Computed values

compound  space group  functional  calculated electronic band gap [eV]  experimental value
TlAg2MnBr6  R3  DFT-HSE06  0.00  -
double perovskite lanthanum zinc titanate  -  GW (G0W0@r²SCAN)  5.01  band gap 3.9 eV (powder, diffuse reflectance)